Formula	Symmetry	Case	Functional	Remark	Result	expt.
InScY2N4	P4/mmm	-0.5% isotropic strain within the (001) plane	HSE06	-	theoretical minimum direct band gap 0.993 eV; strain energy E_s 0.878 meV per atom; mean in-plane stress σ_∥ (positive = tensile) -1.931 GPa	-
Sc2Mg2S2Se3	P-3m1	-	LDA	-	theoretical minimum direct band gap 1.814 eV	-
Cs2TeN2	R-3m	-	AM05	-	theoretical minimum direct band gap 1.166 eV	-
Sr2HfS4	I4/mmm	-	PBE0	-	theoretical minimum direct band gap 2.280 eV	-
Al2GaAs2Sb	P3m1	-	r2SCAN+rVV10	-	theoretical minimum direct band gap 0.313 eV	-
PtK2S2	Cmc2_1	at a pressure of 4 GPa	GW (G0W0 from PBE)	-	theoretical minimum direct band gap 3.140 eV	-
NaK3S2	P-4m2	-	LDA	-	theoretical minimum direct band gap 2.111 eV	-
Ga3P2Sb	I-4m2	+0.8% biaxial strain in the (001) plane	HSE06	-	theoretical minimum direct band gap 1.206 eV	Ga3P2Sb (alloy, F-43m): band gap 1.65 eV (film)
MgZn3Se4	P-43m	-	TASK	-	theoretical minimum direct band gap 3.185 eV	-
CdMgSTe	Pmm2	-1.5% biaxial strain in the (100) plane	revPBE0	-	theoretical minimum direct band gap 2.556 eV	-
Al3B3P4As2	P3m1	-	r2SCAN-L	-	theoretical minimum direct band gap 0.841 eV	-
CuK4RbO2S	P4/mmm	-	HSE06	-	theoretical minimum direct band gap 2.692 eV	-
B3PAsSb	Imm2	at a pressure of 6 GPa	B1WC	-	theoretical minimum direct band gap 1.327 eV	-
HgPb3S2Te2	P3m1	-	WC	doubtful: the gap is so narrow that the bands may be crossed or inverted	theoretical minimum direct band gap 0.738 eV	-
Sc5C3N	P6_3mc	-	HSE06	-	theoretical minimum direct band gap 0.621 eV	-
TiCaN2	I-42d	same cell size and shape as CaSnN2	DD-RSH-CAM	-	theoretical minimum direct band gap 4.069 eV	-